Computed values

[r²SCAN] Cu2CdGeS4 (I-42m): calculated Eg^dir = 0.772 eV [experimental value: Cu2CdGeS4 (orthorhombic wurtzite-like, Pmn21): band gap = 2.05 eV (quoted from earlier experiment)]
[PBEsol] (001) SnGe2 surface (C2/m), hydrogen-terminated film, 8.2 Å thick: calculated Eg^dir = 0.475 eV
[HISS+SOC] KSrBr3 (Cmcm): calculated Eg^dir = 5.902 eV, direction-averaged hole mass mh (harmonic mean) = 1.200 m₀
[HSEsol] Ba2HgSb2 (Cmc21), (100) surface, 9.7 Å film: calculated Eg^dir = 1.312 eV
[HISS] TiSnS3Se (Pm), 2D sheet, 2 layers thick (remark: doubtful: the step to a band edge, which was taken from another method's bands, may not hold here): calculated Eg^dir = 1.506 eV
[HISS] ZrSnS4 (Pmc21), 2D sheet, 1 monolayer: calculated Eg^dir = 2.286 eV
[r²SCAN] (010) Y2Se3 surface (C2/c), film thickness 6.0 Å: calculated Eg^dir = 2.460 eV
[HSEsol] (010) Ba2CN2Br2 surface (C2/m), film thickness 6.9 Å: calculated Eg^dir = 3.900 eV